Calculated properties

## HMnOCl (Cmc2₁, orthorhombic)
HSE results
calculated bandgap: 4.53 eV

## ScCd₂Zn (Fm3̄m, cubic)
GGA-PBEsol results
calculated bandgap: 0.00 eV

## MgCdHg2Se4 (R3m), R3m order with 40% unlike pairs
HSE results
calculated bandgap: 0.83 eV

## CsInZnSe₂ (Cmme, orthorhombic)
HSEsol+SOC results
calculated bandgap: 0.50 eV

## Nb2Sn3S10 (C2/m)
HSE06+D3(BJ) results
remark: doubtful: the cells may differ in a second way, such as a distortion that only some of them made, so their differences needn't come from the stated change
calculated bandgap: 0.47 eV

## MgCdCu2Te4 (I-4m2)
HSE results
calculated bandgap: 0.00 eV

## PtSi₂O₄ (P2₁/c, monoclinic)
CAM-B3LYP results
calculated bandgap: 5.23 eV

## NaBiTi₂O₆ (C2/m, monoclinic)
r²SCAN results
calculated bandgap: 3.13 eV
experimental value: Bi0.5Na0.5TiO3 (rhombohedral perovskite, R3c): band gap 3.3 eV

## MgPbSSe (P6̄m2, hexagonal)
GW (G0W0 from PBE) results
calculated bandgap: 1.01 eV

## Sr₂ZrPd₃Sb₄ (P4̄m2, tetragonal)
LDA (VWN) results
calculated bandgap: 0.00 eV

## Ti₂Ru₇ (Fmmm, orthorhombic), uniaxially strained by +1% along [001]
HSE results
calculated bandgap: 0.00 eV

## MgPtAu₆ (I4/mmm, tetragonal)
AM05 results
calculated bandgap: 0.00 eV

## AgAlS₂ (Pna2₁, orthorhombic)
HSE12s results
calculated bandgap: 3.48 eV
experimental value: AgAlS2 (I-42d): band gap 3.13 eV (single crystal, room-temperature gap)

## Ta₅W₂ (C2/m, monoclinic), -0.5% (001) biaxial strain
HSE results
calculated bandgap: 0.00 eV

## LiSb₃O₄Br₂ (Amm2, orthorhombic)
rev-vdW-DF2 results
calculated bandgap: 1.64 eV

## NaTiSe₄ (P2₁/c, monoclinic)
r²SCAN results
calculated bandgap: 1.12 eV

## N (P6₃/mmc, hexagonal), +2% (0001) biaxial strain
LDA results
calculated bandgap: 6.00 eV
experimental value: N2 (Pa-3): optical gap 8.5 eV (film, 6 K, VUV absorption)

## W4BC (P2/c), +1.5% biaxial strain in the (100) plane, other dimensions held
OFR2 results
calculated bandgap: 0.00 eV

## BiSeBr (P2₁/m, monoclinic), with the lattice vectors of BiSeCl
DD-RSH-CAM results
calculated bandgap: 1.88 eV
experimental value: unstrained BiSeBr (Pnma): optical gap 1.5 eV (light polarised E parallel to c)

## CdI2-type NiO₂, starting from the P3̄m1 structure
r²SCAN results
calculated bandgap: 1.24 eV

## Hf4Ta4MnFe7 (P-43m)
HSE results
calculated bandgap: 0.00 eV

## stannite Cu2CdSiTe4 (I-42m), -1.5% biaxial strain in the (100) plane
HLE16 results
calculated bandgap: 1.03 eV

## Nb₂SiC (P6₃/mmc, hexagonal), with the lattice vectors of Nb₂AlC
rSCAN results
calculated bandgap: 0.00 eV

## Ti₃Ru₂Fe (P4/mmm, tetragonal), under 3 GPa
OFR2 results
calculated bandgap: 0.00 eV

## Li₂ZnGeS₄ (C2, monoclinic)
GW (G0W0 from HSE06) results
calculated bandgap: 4.83 eV
experimental value: Li2ZnGeS4 (β, monoclinic, Pc): band gap 3.49 eV

## CSe2 (P42/mnm), started as P41212
rVV10 results
calculated bandgap: 1.56 eV

## Sn₇Si₂C₃ (P3m1, trigonal)
HSE results
calculated bandgap: 0.00 eV

## CdSe (R3m, rhombohedral)
HSE results
calculated bandgap: 1.55 eV
experimental value: CdSe (phase not stated): band gap 1.74 eV (direct, approximate)

## TiPtNiHg (I4̄m2, tetragonal)
LAK results
calculated bandgap: 0.00 eV

## BiF₃ (P6₃/mmc, hexagonal), under 7.5 GPa
HSE results
calculated bandgap: 6.99 eV

## double perovskite Ba₂YSbO₆
DD-RSH-CAM results
calculated bandgap: 7.04 eV

## SiBi₄Te₇ (P3̄m1, trigonal), under 4 GPa
HSE results
calculated bandgap: 0.60 eV